Within vdW-DF-cx, Cd$_2$SSe (P$\bar{4}$m2) (-3% (001) biaxial strain) is found to have a calculated smallest direct gap of 0.771 eV.

Within PBE0@PBE, Zr$_2$PbSiO$_8$ (I$\bar{4}$m2) (+2.4% strain along the [001] axis, no transverse cell relaxation) is found to have a calculated smallest direct gap of 4.452 eV.

Within PBE, KInClBr (P4mm) (+1% (100) biaxial strain) is found to have a calculated smallest direct gap of 2.922 eV.

Within PBE, Ge$_2$CO$_6$ (C2) is found to have a calculated smallest direct gap of 3.833 eV.

ScInAlN3 (I4mm) was studied in mBJ, where its calculated smallest direct gap equals 1.938 eV.

Within B3PW91, CsRbBr2 (P-3m1) is found to have a calculated smallest direct gap of 6.066 eV.

In$_3$GaP$_4$ (Amm2) (-0.75% (001) biaxial strain) was studied in GLLB-SC, where its calculated smallest direct gap equals 1.375 eV. Experimentally, In0.75Ga0.25P (P63mc) has a band gap of 1.6 eV (nanostructure, 10 K, photoluminescence assigned to band-to-band emission).

Within PBEsol, LaPb$_2$TaO$_6$ (C2/m) (-3% (001) biaxial strain) is found to have a calculated smallest direct gap of 1.912 eV.

CdZnS$_2$ (R3m) (-3% (0001) biaxial strain) was studied in optB88-vdW, where its calculated smallest direct gap equals 1.241 eV.

Within rev-vdW-DF2, SrSnS$_3$ (R3m) (at 1.5 gigapascals) is found to have a calculated smallest direct gap of 0.645 eV.

Within GFN1-xTB (tight binding), GaB$_5$N$_4$P$_2$ (Amm2) (at 1.5 gigapascals) is found to have a calculated smallest direct gap of 0.845 eV.

fluorite-type SiO$_2$ (Fm$\bar{3}$m) was studied in PBEsol, where its calculated smallest direct gap equals 1.893 eV. Experimentally, SiO2 (P42/mnm) has an optical gap of 8.75 eV (single crystal, 290 K, optical absorption threshold).

Within HSE06, PbSiS3 (R3c) (under uniaxial strain of +2% in the [0001] direction, other dimensions fixed) is found to have a calculated smallest direct gap of 2.214 eV.

Na$_3$ClI$_2$ (P$\bar{3}$m1) was studied in PBE, where its calculated smallest direct gap equals 3.291 eV.

Ga$_3$PAs$_2$ (P6$_3$mc) was studied in PBEsol, where its calculated smallest direct gap equals 0.730 eV.

Within r²SCAN, Ge$_3$N$_4$ (I$\bar{4}$3d) is found to have a calculated smallest direct gap of 2.115 eV.

MgPbO$_2$ (P4mm) (fixed MgSnO$_2$ cell) was studied in HSE06@PBE, where its calculated smallest direct gap equals 3.049 eV.

Li2CaGeO4 (I-42m) (-0.5% biaxial strain in the (001) plane) was studied in GW (G0W0 from PBE), where its calculated smallest direct gap equals 6.744 eV.

NaLiSbNbS$_6$ (R3) (uniaxial [0001] strain of +1.5%) was studied in HSE06@PBE, where its calculated smallest direct gap equals 1.368 eV.

Zn$_2$As$_2$O$_7$ (C2/m) was studied in PBE0@PBE, where its calculated smallest direct gap equals 4.724 eV.

Within PBE, AgCl (Fm-3m) (on the lattice of AgBr) is found to have a calculated smallest direct gap of 2.590 eV. As measured, unstrained AgCl (Fm-3m) has a smallest direct gap of 5.15 eV (single crystal, direct transition at zone centre).

Within r2SCAN+rVV10, HfSiO4 (P-6m2) (-4.5% biaxial strain in the (0001) plane, other dimensions held) is found to have a calculated smallest direct gap of 5.034 eV.

Ge$_3$Si$_3$N$_8$ (Imm2) was studied in optB86b-vdW, where its calculated smallest direct gap equals 2.073 eV.

Within GW (G0W0 from PBE), BeSe (P42/mnm) is found to have a calculated smallest direct gap of 4.644 eV. In experiments on BeSe (zincblende, F-43m), the smallest direct gap is 5.5 eV (direct gap at zone centre).

Within GW (G0W0 from PBEsol), BaF$_2$ (Fm$\bar{3}$m) (fixed SrF$_2$ cell) is found to have a calculated smallest direct gap of 10.59 eV. Experiment gives unstrained BaF2 (fluorite, Fm-3m) a smallest direct gap of 11.0 eV (single crystal, Γ15-Γ1 interband transition, above exciton peak, reflection spectra).

Te4Se5 (P1) was studied in PBE+D3(BJ) (remark: doubtful: the gap is so narrow that the bands may be crossed or inverted), where its calculated smallest direct gap equals 0.040 eV.

Within LDA, a sheet of Ge2PBr (-2.4% biaxial strain in its plane) is found to have a calculated smallest direct gap of 1.353 eV.

Within LDA, Y2InN3 (P-3m1) is found to have a calculated smallest direct gap of 0.755 eV.

Ba$_3$HfZr$_2$O$_9$ (Cmmm) (sheared by +1.2% between the [100] and [001] axes) was studied in PBEsol, where its calculated smallest direct gap equals 3.420 eV.

AlIn5N6 (P31m) was studied in HSE06@PBE, where its calculated smallest direct gap equals 1.046 eV.

Within PBEsol, Y$_2$O$_3$ (P6/mmm) (fixed La$_2$O$_3$ cell) is found to have a calculated smallest direct gap of 1.990 eV. In the lab, unstrained Y2O3 (cubic, Ia-3) shows a band gap of 5.6 eV.

Within HSE06, SrBaHf2O6 (P4/mmm) is found to have a calculated smallest direct gap of 5.484 eV.